## Cd4HgZnTe6 (space group P3m1), +1% uniaxial strain along [0001]
PBEsol results
remark: doubtful: the gap is so narrow that the bands may be inverted
reciprocal of the direction-averaged inverse hole effective mass: 0.081 m_e

## PdTa$_{5}$ (space group No. 12)
PET-OMAD-S (machine-learned potential) results
lowest zone-center optical phonon frequency (negative if imaginary): 91.59 cm⁻¹

## FePd$_{5}$ (space group No. 123)
SevenNet-l3i5 (machine-learned potential) results
heat of formation: 0.0 eV atom⁻¹

## CoNiSi$_{4}$ (space group No. 59)
GFN1-xTB (tight binding) results
remark: doubtful: it relaxed to a cell whose proportions differ from the given one's by over 8%
cell volume per atom: 14 A^3/atom

## InAlO3 (space group R3c)
HSE06 results
heat of formation: -2.4 eV atom⁻¹

## tin monocarbide (SnC) (space group No. 186), uniaxial strain ∥ [11-20]: +0.8%
HSE06@PBE results
calculated smallest direct gap: 1.537 eV

## C$_{18}$H$_{4}$Cl$_{4}$N$_{4}$S$_{4}$ (space group No. 2)
LDA results
remark: doubtful: it includes the strain energy of another functional's geometry
heat of formation: 0.0 eV atom⁻¹

## GePd$_{7}$Si$_{6}$ (space group No. 123), keeping the Co$_{7}$GeSi$_{6}$ lattice
PBEsol results
⟨d$_{NN}$⟩: 2.394 Å
avg. 1NN shell distance (Pd site): 2.456 Å

## LaN$_{2}$OTa (space group No. 69), -0.75% (001) biaxial strain
HSE06 results
maximum distance from Ta to its first-shell neighbors: 2.070 Å
perpendicular strain ε$_{⊥}$ along the (001) normal: 0.436 %

## Na2SnCl4 (space group Cmmm), on the lattice of Na2SnBr4
r²SCAN results
calculated smallest direct gap: 3.562 eV

## BiBr$_{6}$Cs$_{2}$In (space group No. 225)
HSE06 results
cell volume per atom: 42 A^3/atom

## Al$_{3}$GaN$_{3}$P (space group No. 1)
PBEsol results
cell volume per atom: 13 A^3/atom

## ILiNiO$_{6}$ (space group No. 149)
LDA+U results
m$_{e}$*: 1.39 m_e

## N$_{7}$Nb$_{2}$Ti$_{3}$V$_{2}$ (space group No. 160)
PET-MAD-S 1.6 (machine-learned potential) results
cell volume per atom: 10 A^3/atom

## CoGa$_{5}$LaNi (space group No. 5)
HSE06 results
calculated VBM–CBM gap: 0.0 eV

## RuScSn$_{5}$ (space group No. 123)
LAK results
remark: doubtful: it includes the strain energy of another functional's geometry
heat of formation: 0.0 eV atom⁻¹

## CoNi$_{3}$Pt$_{4}$ (space group No. 139)
MS0 results
remark: doubtful: it includes the strain energy of another functional's geometry
heat of formation: -0.2 eV atom⁻¹

## SrV2O4 (space group Cmcm)
r²SCAN results
magnetic moment per atom: 0.6 μB/atom

## Co$_{6}$Fe$_{3}$Ni$_{2}$Pd$_{4}$ (space group No. 8), Cm configuration, 33% heteroatomic pairs
PET-OMat-S (machine-learned potential) results
relative energy taking the Cm atomic ordering with 67% unlike-species pairs as zero: 8.650 meV/atom

## Cu$_{3}$O$_{5}$Sr$_{2}$ (space group No. 65), -2% (010) biaxial strain
HSE06 results
DOS near E$_{F}$ (about ±0.2 eV): 0.154 states/eV per atom
elastic strain energy: 0.060 meV/atom
mean biaxial stress (tension positive): -0.183 GPa

## CaCl$_{2}$O$_{6}$ (space group No. 15)
PBEsol results
cell volume per atom: 14 A^3/atom

## Al$_{3}$FeRh$_{2}$ (space group No. 123), [100], [001] shear strain component = +1.8%
WC results
DOS near E$_{F}$ (about ±0.2 eV): 0.527 states/eV per atom

## arsenic(II) sulfide (AsS) (space group No. 15)
rev-vdW-DF2 results
heat of formation: -0.2 eV atom⁻¹
experiment: formation enthalpy = -134.7 kJ/mol for As4S4 (298.15 K, fluorine bomb calorimetry)

## In$_{4}$Pt (space group No. 229)
HSEsol results
compression modulus: 75 GPa

## Cu$_{2}$La$_{2}$PbSn (space group No. 187)
LDA results
cell volume per atom: 24 A^3/atom

## KLaSn2O6 (space group P4/mmm)
BLYP results
remark: doubtful
reciprocal of the direction-averaged inverse hole effective mass: 2.157 m_e

## W2Ga3 (space group P-1), on the lattice of V2Ga3
PBEsol results
remark: doubtful: it relaxed to a cell whose proportions differ from the given one's by over 8%
calculated VBM–CBM gap: 0.0 eV

## CoFe$_{5}$Pt$_{4}$ (space group No. 65)
EAM (force field) results
remark: without LO-TO splitting
top zone-centre optical mode: 255 cm⁻¹

## Pb2CdBr6 (space group P-31m), -0.5% uniaxial strain along [11-20]
LDA results
calculated smallest direct gap: 2.549 eV

## CoNi5Si3 (space group Amm2)
OFR2 results
remark: doubtful: it includes the strain energy of another functional's geometry
heat of formation: -0.5 eV atom⁻¹

## GeSn$_{4}$Te$_{5}$ (space group No. 79), (001)-plane biaxial strain: +3%, cell clamped out of plane
r²SCAN results
calculated VBM–CBM gap: 0.7 eV

## BaBiPRu$_{2}$ (space group No. 107)
PBEsol results
elastic tensor component C$_{33}$: 62.30 GPa
elastic tensor component C$_{44}$: 34.87 GPa
ν$_{H}$: 0.295
longitudinal sound velocity v$_{l}$ (polycrystalline): 3.679 km s⁻¹
transverse wave speed c$_{T}$ in a polycrystalline solid: 1.985 km s⁻¹
Debye temperature derived from elastic moduli: 234.2 K